formula; symmetry; system; theory; remark; result; lab value
kesterite CdCu2GeSe4; -; -; SCAN; -; V/N 23 Å³/atom; -
Rh3Ni5; I-4m2; -; TM; -; total magnetic moment per atom 0.6 μB per atom; -
trigonal Ga4 Se7 Te1 Tl4; No. 156; -; r2SCAN+D3(BJ); -; "calculated density 6.544 g cm⁻³; average nearest-neighbor distance 2.600 Å; a-axis lattice constant 3.969 Å; mean distance between the thallium site and the 4 closest atoms 2.670 Å"; -
Mo2CrNiN; P4/mmm; -; HSE06; doubtful: it includes the strain energy of another functional's geometry; heat of formation 0.2 eV atom⁻¹; -
tetragonal Mo1 O6 W1; No. 99; uniaxially strained by -2.4% along [110]; PBEsol; doubtful: two programs disagree under PBEsol; "hole effective mass mh* harmonically averaged over directions 2.605 m_0; elastic strain energy 11.88 meV per atom"; -
C2N4O4S3; C2/c; at 3 GPa; r2SCAN+D3(BJ); -; V/N 13 Å³/atom; C2N4O4S3 (C2/c) at ambient pressure: volume 15.61 Å³/atom (293 K, diffraction)
Zr3W; Immm; -; PET-OMat-S (machine-learned potential); -; "GH 31.41 GPa; Hill-averaged Young's modulus 85.30 GPa; isotropic Poisson ratio (VRH) 0.358; longitudinal wave velocity of the polycrystalline aggregate 3.970 km/s; shear sound speed (polycrystalline) 1.868 km/s; Debye characteristic temperature from elastic data 226.5 K"; -
trigonal Hf1 S1 Se5 Sn2; No. 156; uniaxially strained by +1.5% along [1-100], zero transverse strain; rev-vdW-DF2; -; theoretical lowest direct band-gap energy E_dir 0.783 eV; -
La2In2SeS5; Cm; -; r2SCAN+D3(BJ); -; V/N 28 Å³/atom; -
GdNiBi2; P4/nmm; -; PET-OMat-S (machine-learned potential); -; V/N 25 Å³/atom; -
tetragonal Ce2 In1 Ni4 Si3; No. 115; -; r²SCAN; -; V/N 16 Å³/atom; -
trigonal Ba1 Lu1 O8 P2; No. 164; biaxially strained by +2% in the (0001) plane, cell otherwise fixed; PBEsol; -; "electronic density of states near the Fermi level (within about 0.4 eV) 0.799 states/eV per atom; elastic strain energy 6.867 meV per atom; mean biaxial stress (tension positive) 3.349 GPa"; -